Computed values

Calculations on an aluminum-on-silicon substitution in rhombohedral MgSiTe3 (R3m) (on 1 of 7 sublattice sites) with rVV10 yield a mean density of states in a window of roughly ±0.4 eV centred on E_F of 0.542 states/eV per atom. Calculations on triclinic Ga3Al3As4P2 (P1) with r2SCAN meta-GGA yield a heat of formation of -0.57 eV per atom. With DFT-LDA, we obtain for a two-dimensional crystal of α-stannous selenide (1L) (remark: doubtful: it includes the strain energy of another functional's geometry) a heat of formation of -0.26 eV per atom. With DFT (PBE), we obtain for orthorhombic RbO (Immm) a mean atomic volume of 23.8 Å^3/atom. With PET-OMat-S (machine-learned potential), we obtain for AlB2-type yttrium diboride a heat of formation of -0.57 eV per atom. Calculations on La substituting for Ba in Ba3Ac (P63/mmc) (1 in 18) with r2SCAN meta-GGA yield a mean density of states in a window of roughly ±0.4 eV centred on E_F of 1.692 states/eV per atom. Calculations on zinc monoxide(10-10) surface (8.4-Å-thick slab) with HSE06@PBE yield an ionization energy of 7.24 eV. In experiments on it, the ionisation energy is 7.82 eV ((10-10) face). Calculations on trigonal CoCu2(0001) surface (P-3m1) (12.7-Å-thick slab) with DFT (PBE) yield an average nearest-neighbour interatomic distance of 2.520 angstrom, a film thickness (nucleus to nucleus) of 10.50 angstrom and a closest atom–atom distance of 2.520 angstrom. Calculations on an arsenic-on-antimony substitution (next to 2 Ga and 2 In) in monoclinic In2GaSb3 (Cm) (on 1 of 15 sublattice sites) with PET-MAD-S 1.6 (machine-learned potential) yield a substitution energy E_sub of -0.14 eV. With Stillinger-Weber (force field), we obtain for greenockite (cadmium monosulfide) a mean atomic volume of 24.8 Å^3/atom. Experiment gives it a volume of 25.12 Å³/atom (diffraction). With HSEsol, we obtain for the neutral aluminum vacancy in trigonal aluminium antimonide (P3m1) (+1% biaxial strain in the (0001) plane, 36-atom supercell) a calculated energy gap between occupied and unoccupied states of 0.048 eV and a max. atomic spin moment m_s of 0.268 μ_B. Calculations on the neutral magnesium vacancy in tetragonal Mg2PtAg (P4/mmm) (32-atom supercell, referenced to the pure elements) with MACE-MPA-0 (machine-learned potential) yield a formation energy E_f of 1.91 eV. Calculations on rhombohedral InGaAsBi(11-20) surface (R3m) (4.4-Å-thick slab) with HSE06+D4 yield an ionization energy of 5.03 eV. Calculations on cassiterite (tin(IV) oxide) with DFT (PBE) yield a unit-cell parameter a of 4.832 angstrom, a lattice parameter c of 3.243 angstrom, a density of 6.611 g/cm3, an average nearest-neighbour interatomic distance of 2.092 angstrom and a closest atom–atom distance of 2.092 angstrom. As measured, it has a = 4.72, c = 3.18 Å (powder, room-temperature XRD) and a density of 6950 kg/m³ (tetragonal, 293 K). With SCAN, we obtain for Cs2Pb2IBr5 (I4/mmm) (remark: doubtful: the cell and its end members may not have kept one structure) a ΔH_mix relative to CsPbBr3 (Pm-3m) and CsPbI3 (Pm-3m) of 4.125 meV atom⁻¹. Calculations on rhombohedral Ga2GeTe(11-20) surface (R3m) (6.2-Å-thick slab) with r²SCAN+D3(BJ) yield an ionization energy of 4.85 eV.